At the r2SCAN meta-GGA level, LiCo6Ni4 in P-3m1 shows a bulk elastic modulus of 176 GPa. According to r2SCAN meta-GGA, rubidium copper oxide (RbCuO) in I4/mmm has a bulk elastic modulus of 31 GPa. At the r2SCAN meta-GGA level, the Ti-Pd compound TiPd in Pnma shows a bulk elastic modulus of 155 GPa. According to r2SCAN meta-GGA, Rb3NdSb2O6 in P-3m1 has a bulk elastic modulus of 39 GPa. According to r2SCAN meta-GGA, Dy2Ge3O9 in P-1 has a bulk elastic modulus of 151 GPa. At the DFT (PBEsol) level, lanthanum germanide (La3Ge2) in R-3 shows a bulk elastic modulus of 48 GPa. At the r2SCAN meta-GGA level, NiIrGa3 in P3m1 shows a bulk elastic modulus of 156 GPa. At the r2SCAN meta-GGA level, thorium magnesium phosphide (ThMg2P2) in P-3m1 shows a bulk elastic modulus of 87 GPa. At the r2SCAN+U level, NiV2O6 in C2/m shows a bulk elastic modulus of 34 GPa. At the r2SCAN+rVV10 level, MoTe2 in P21/m shows a bulk elastic modulus of 40 GPa. In the lab, MoTe2 (P21/m) shows a bulk modulus of 24 GPa (1T' monoclinic, high-pressure XRD equation of state). According to r2SCAN meta-GGA, copper cadmium hafnium sulfide (Cu2CdHfS4) in I-4 has a bulk elastic modulus of 74 GPa. At the r2SCAN meta-GGA level, calcium rhodium boride (CaRh2B2) in Fddd shows a bulk elastic modulus of 162 GPa.